Computed values

MACE-MPA-0+D3(BJ) (machine-learned potential) predicts that Bi3Sb3Se2STe6 (Cm) has an arithmetic mean of the Voigt and Reuss shear moduli of 18.34 GPa, a Young's modulus (Voigt–Reuss–Hill average) of 46.85 GPa, a maximum zone-centre phonon frequency ω_max of the modelled cell of 187.7 cm⁻¹ and a mixing energy relative to BiSbSeTe2 and BiSbSTe2 in the R3m structure of 1.897 meV atom⁻¹.
SevenNet-0+D3(BJ) (machine-learned potential) gives BeHg3Zn2S6 (Cm) an arithmetic mean of the Voigt and Reuss shear moduli of 17.58 GPa, a Young's modulus (Voigt–Reuss–Hill average) of 48.28 GPa and a VRH Poisson's ratio of 0.373.
MEAM (force field) predicts that CoCu (C2/m) has an arithmetic mean of the Voigt and Reuss shear moduli of 67.28 GPa and a Young's modulus (Voigt–Reuss–Hill average) of 179.2 GPa.
MACE-MPA-0+D3(BJ) (machine-learned potential) predicts that ZrPtS2Se2 (Pm) has an arithmetic mean of the Voigt and Reuss shear moduli of 21.31 GPa, a Young's modulus (Voigt–Reuss–Hill average) of 55.82 GPa and a VRH Poisson's ratio of 0.310.
MACE-MPA-0 (machine-learned potential) gives ordered AlP0.5As0.5 (R3m) an arithmetic mean of the Voigt and Reuss shear moduli of 39.02 GPa, a Young's modulus (Voigt–Reuss–Hill average) of 102.4 GPa, an elastic tensor component C11 of 152.0 GPa, an elastic tensor component C12 of 64.47 GPa, an elastic tensor component C13 of 55.80 GPa and an elastic tensor component C33 of 162.3 GPa.
GFN1-xTB (tight binding) gives Ga3Al2As2P3 (Cm) an arithmetic mean of the Voigt and Reuss shear moduli of 34.69 GPa, a Young's modulus (Voigt–Reuss–Hill average) of 88.33 GPa, a maximum zone-centre phonon frequency ω_max of the modelled cell of 392.7 cm⁻¹ and a mixing energy relative to Ga3Al2P5 and Ga3Al2As5 in the Cm structure of -20.92 meV atom⁻¹.
PET-MAD-S 1.6 (machine-learned potential) gives W2HfTiO8 (Pmmm) an arithmetic mean of the Voigt and Reuss shear moduli of 93.34 GPa, a Young's modulus (Voigt–Reuss–Hill average) of 248.4 GPa, a maximum zone-centre phonon frequency ω_max of the modelled cell of 733.7 cm⁻¹, a VRH Poisson's ratio of 0.331, a speed of sound (longitudinal, polycrystalline) of 6.477 km s⁻¹ and a transverse acoustic velocity vT in polycrystalline form of 3.256 km s⁻¹.
DFT-LDA gives ordered Hg0.8Zn0.2Te (Imm2) (remark: doubtful) an arithmetic mean of the Voigt and Reuss shear moduli of 16.60 GPa, a Young's modulus (Voigt–Reuss–Hill average) of 44.75 GPa, a VRH Poisson's ratio of 0.348, a speed of sound (longitudinal, polycrystalline) of 3.005 km s⁻¹, a transverse acoustic velocity vT in polycrystalline form of 1.452 km s⁻¹ and a θD^el of 153.4 K.
EAM (force field) gives PtFeCo3Ni3 (C2/m) an arithmetic mean of the Voigt and Reuss shear moduli of 62.26 GPa, a Young's modulus (Voigt–Reuss–Hill average) of 168.0 GPa, a maximum zone-centre phonon frequency ω_max of the modelled cell of 310.6 cm⁻¹ and a mixing energy relative to PtFeNi6 and PtFeCo6 in the Fm-3m structure of 1.322 meV atom⁻¹.
SevenNet-0 (machine-learned potential) gives Ta2WSi6 (C222) an arithmetic mean of the Voigt and Reuss shear moduli of 64.56 GPa, a Young's modulus (Voigt–Reuss–Hill average) of 174.4 GPa, a VRH Poisson's ratio of 0.350, a speed of sound (longitudinal, polycrystalline) of 5.524 km s⁻¹, a transverse acoustic velocity vT in polycrystalline form of 2.650 km s⁻¹ and a θD^el of 365.2 K.
MACE-MPA-0 (machine-learned potential) gives zircon-type thorium germanate an arithmetic mean of the Voigt and Reuss shear moduli of 54.54 GPa, a Young's modulus (Voigt–Reuss–Hill average) of 145.8 GPa, an elastic tensor component C11 of 244.1 GPa, an elastic tensor component C12 of 58.33 GPa, an elastic tensor component C13 of 109.7 GPa and an elastic tensor component C33 of 331.6 GPa.
PET-OMat-S (machine-learned potential) gives TaNbCN (P-6) an arithmetic mean of the Voigt and Reuss shear moduli of 149.1 GPa, a Young's modulus (Voigt–Reuss–Hill average) of 379.5 GPa, an elastic tensor component C11 of 449.9 GPa, an elastic tensor component C12 of 202.6 GPa, an elastic tensor component C13 of 152.2 GPa and an elastic tensor component C33 of 601.8 GPa.
DFT (PBE) gives Pb2HfZrO6 (R3m) an arithmetic mean of the Voigt and Reuss shear moduli of 56.53 GPa, a Young's modulus (Voigt–Reuss–Hill average) of 147.2 GPa, an elastic tensor component C11 of 228.6 GPa, an elastic tensor component C12 of 95.36 GPa, an elastic tensor component C13 of 74.58 GPa and an elastic tensor component C33 of 182.0 GPa.
SevenNet-0 (machine-learned potential) predicts that Ti2TaVO8 (P1) has an arithmetic mean of the Voigt and Reuss shear moduli of 76.59 GPa, a Young's modulus (Voigt–Reuss–Hill average) of 201.4 GPa, a maximum zone-centre phonon frequency ω_max of the modelled cell of 776.6 cm⁻¹, a mixing energy relative to TiVO4 and TiTaO4 in the Pc structure of -101.7 meV atom⁻¹, a VRH Poisson's ratio of 0.315 and a speed of sound (longitudinal, polycrystalline) of 7.092 km s⁻¹.
DFT (PBE) predicts that GaBP2 (R3m) has an arithmetic mean of the Voigt and Reuss shear moduli of 77.65 GPa, a Young's modulus (Voigt–Reuss–Hill average) of 186.2 GPa, an elastic tensor component C11 of 198.6 GPa, an elastic tensor component C12 of 46.72 GPa, an elastic tensor component C13 of 44.37 GPa and an elastic tensor component C33 of 266.4 GPa.
SevenNet-0 (machine-learned potential) predicts that TiTa2Co9 (P3m1) has an arithmetic mean of the Voigt and Reuss shear moduli of 40.91 GPa, a Young's modulus (Voigt–Reuss–Hill average) of 114.8 GPa, an elastic tensor component C11 of 277.3 GPa, an elastic tensor component C12 of 166.8 GPa, an elastic tensor component C13 of 151.0 GPa and an elastic tensor component C33 of 272.8 GPa.
SevenNet-0 (machine-learned potential) predicts that CdCuAl4O8 (F-43m) has an arithmetic mean of the Voigt and Reuss shear moduli of 53.35 GPa, a Young's modulus (Voigt–Reuss–Hill average) of 145.6 GPa, a maximum zone-centre phonon frequency ω_max of the modelled cell of 803.7 cm⁻¹, a mixing energy relative to CuAl2O4 and CdAl2O4 in the I41/amd structure of 13.15 meV atom⁻¹, a VRH Poisson's ratio of 0.365 and a speed of sound (longitudinal, polycrystalline) of 7.285 km s⁻¹.
PET-OMAD-S (machine-learned potential) predicts that AlIn3AsSb3 (Amm2) has an arithmetic mean of the Voigt and Reuss shear moduli of 21.72 GPa, a Young's modulus (Voigt–Reuss–Hill average) of 56.00 GPa, a maximum zone-centre phonon frequency ω_max of the modelled cell of 288.4 cm⁻¹, a mixing energy relative to Al4AsSb3 and In4AsSb3 in the Amm2 structure of 18.98 meV atom⁻¹, a VRH Poisson's ratio of 0.289 and a Vickers hardness (empirical model) of 3.279 GPa.
DFT-LDA predicts that CsK2Cl3 (C2/m) has an arithmetic mean of the Voigt and Reuss shear moduli of 14.03 GPa, a Young's modulus (Voigt–Reuss–Hill average) of 35.76 GPa, a maximum zone-centre phonon frequency ω_max of the modelled cell of 174.5 cm⁻¹, a VRH Poisson's ratio of 0.274, a speed of sound (longitudinal, polycrystalline) of 3.729 km s⁻¹ and a transverse acoustic velocity vT in polycrystalline form of 2.080 km s⁻¹.
MACE-MPA-0 (machine-learned potential) gives CrGaO3 (R3c) an arithmetic mean of the Voigt and Reuss shear moduli of 86.14 GPa, a Young's modulus (Voigt–Reuss–Hill average) of 226.7 GPa, an elastic tensor component C11 of 352.4 GPa, an elastic tensor component C12 of 170.7 GPa, an elastic tensor component C13 of 133.8 GPa and an elastic tensor component C33 of 283.5 GPa.
MACE-MPA-0 (machine-learned potential) gives ScTaB4 (Pmmm) an arithmetic mean of the Voigt and Reuss shear moduli of 214.2 GPa, a Young's modulus (Voigt–Reuss–Hill average) of 503.5 GPa and a VRH Poisson's ratio of 0.175.
DFT (PBE) predicts that zinc-blende indium phosphide (F-43m) has an arithmetic mean of the Voigt and Reuss shear moduli of 31.26 GPa, a Young's modulus (Voigt–Reuss–Hill average) of 79.91 GPa, an elastic tensor component C11 of 87.56 GPa, an elastic tensor component C12 of 46.26 GPa, an elastic tensor component C44 of 41.28 GPa and a VRH Poisson's ratio of 0.278. Measurements on it find a shear modulus of 34.3 GPa (isotropic average of measured elastic constants), a Young's modulus of 95 GPa (polycrystal), a C11 of 102.2 GPa (zinc-blende, single crystal, 298 K, average of three measurements, ultrasound velocity), a C12 of 56.1 GPa, a C44 of 46 GPa (single crystal, 298 K) and a Poisson's ratio of 0.36.
PET-OMAD-S+D3(BJ) (machine-learned potential) predicts that MgZn5Al4N8 (C2) has an arithmetic mean of the Voigt and Reuss shear moduli of 33.32 GPa, a Young's modulus (Voigt–Reuss–Hill average) of 86.45 GPa, a maximum zone-centre phonon frequency ω_max of the modelled cell of 766.9 cm⁻¹, a VRH Poisson's ratio of 0.297, a speed of sound (longitudinal, polycrystalline) of 5.130 km s⁻¹ and a transverse acoustic velocity vT in polycrystalline form of 2.755 km s⁻¹.
Stillinger-Weber (force field) predicts that Hg3Zn3TeS2Se3 (P31m) has an arithmetic mean of the Voigt and Reuss shear moduli of 26.34 GPa, a Young's modulus (Voigt–Reuss–Hill average) of 69.79 GPa, a maximum zone-centre phonon frequency ω_max of the modelled cell of 405.6 cm⁻¹, a mixing energy relative to HgZnSSe and HgZnTeSe in the P3m1 structure of 0.163 meV atom⁻¹, a VRH Poisson's ratio of 0.325 and a speed of sound (longitudinal, polycrystalline) of 3.886 km s⁻¹.